DFT results

Calculations on GdBi2O4Cl in P4/mmm (-3% biaxial strain in the (001) plane, other dimensions held) with PBEsol yield a magnetization M of 0.88 μB per atom. Calculations on Fe3Ni7 in #12 (+4.5% (001) biaxial strain) with HSE06 yield a magnetization M of 1.56 μB per atom. Measurements on unstrained Fe0.3Ni0.7 (alloy, Fm-3m) find a saturation moment per atom of 1.26 μB (magnetisation). With PBEsol+SOC, we obtain for Cr2PdTe6 in #162 a magnetization M of 0.56 μB per atom. With HSE06, we obtain for CrCu2NZn in #123 (-1.5% (001) biaxial strain) a magnetization M of 0.63 μB per atom. Calculations on Eu3Hf2S7 in #66 with PBE+U yield a magnetization M of 1.75 μB per atom. With HISS, we obtain for CoGeMn in #194 a magnetization M of 1.50 μB per atom. Measurements on it find a net moment of 0.927 μB/atom. Calculations on GeMn3 in #221 with PBEsol yield a magnetization M of 1.26 μB per atom. When GeMn3 (D0_22, I4/mmm) is measured, the saturation moment per atom is 0.23 μB (298 K, composition Mn3.4Ge). Calculations on Fe3Sn in #194 (-0.5% (10-10) biaxial strain) with HSEsol yield a magnetization M of 2.13 μB per atom. Experimentally, Fe3Sn (P63/mmc) has a net moment of 1.7 μB/atom (at 2 K, by SQUID magnetometry, on a single crystal). Calculations on CuSnU in #194 (+3% (0001) biaxial strain) with LDA (VWN) yield a magnetization M of 0.83 μB per atom. With HSE06, we obtain for CoNi7 in #166 a magnetization M of 0.94 μB per atom. With PBEsol, we obtain for Mn2SeTe in Pmmn (+3% biaxial strain in the (001) plane, other dimensions held) (remark: not the ground state) a magnetization M of 2.19 μB per atom. With PBEsol, we obtain for CoPdNi5 in Imm2 a magnetization M of 0.75 μB per atom. With r²SCAN, we obtain for Ni4ReY in #216 a magnetization M of 0.67 μB per atom. With HSE06, we obtain for C14H24N2NiO15P4 in #15 (under an applied pressure of 4 GPa) a magnetization M of 0.03 μB per atom. Calculations on Ir2NbVO8 in Pmmm with PBEsol yield a magnetization M of 0.05 μB per atom. Calculations on Cr4Se8Zr in #164 ((0001) biaxial strain, ε∥ = +2.25%, ε⊥ = 0) with PBEsol yield a magnetization M of 0.85 μB per atom. With r²SCAN, we obtain for Ag2Co2Cu3 in #160 a magnetization M of 0.53 μB per atom. With LDA, we obtain for Mo2SeTe7V2 in #156 (same cell size and shape as W2Mo2SeTe7) a magnetization M of 0.13 μB per atom. With PBEsol, we obtain for HfO10VW2 in #8 a magnetization M of 0.04 μB per atom. Calculations on Co4Ta2W3 in #164 (same cell size and shape as Ta2W3Mo4) with LDA yield a magnetization M of 0.74 μB per atom. With PBEsol, we obtain for FrCsMnF5 in Pmmm a magnetization M of 0.00 μB per atom. Calculations on MnFe2Sn in P4/mmm (on the lattice of MnFe2Al) with optB86b-vdW yield a magnetization M of 0.20 μB per atom. Measurements on unstrained MnFe2Sn (P63/mmc) find a saturation moment per atom of 1.468 μB (polycrystal, 10 K). Calculations on magnetite (Fe3O4) (sheared by +4.5% between the [110] and [001] axes) with HSE06 yield a magnetization M of 0.57 μB per atom. Measurements on unstrained Fe3O4 (spinel, Fd-3m) find a saturation moment per atom of 0.6 μB (from saturation magnetisation). Calculations on MnNa2O4Sc in #10 with optB88-vdW yield a magnetization M of 0.50 μB per atom. With r2SCAN+rVV10, we obtain for W2Mo5Co in Pmmm a magnetization M of 0.28 μB per atom. With PBEsol, we obtain for NaMnO2 in P2/c (-0.75% uniaxial strain along [001]) a magnetization M of 0.00 μB per atom. With rev-vdW-DF2, we obtain for CoCuPdPt in #99 (uud state) a magnetization M of 0.23 μB per atom. Calculations on Cr5Ir in P4/mmm with r²SCAN (remark: doubtful) yield a magnetization M of 0.43 μB per atom. Calculations on HfSe3TeV in #6 with r2SCAN+rVV10 yield a magnetization M of 0.22 μB per atom. Calculations on Pt2SSe5V in #156 with BEEF-vdW (remark: doubtful: it relaxed to a cell whose proportions differ from the given one's by over 8%) yield a magnetization M of 0.13 μB per atom. Calculations on GeMn2Se4 in #121 (uniaxial strain ∥ [001]: -0.8%) with HSE06 yield a magnetization M of 0.00 μB per atom. With r²SCAN, we obtain for Mn2O6TiZn in #146 (+1.5% (0001) biaxial strain) a magnetization M of 0.20 μB per atom.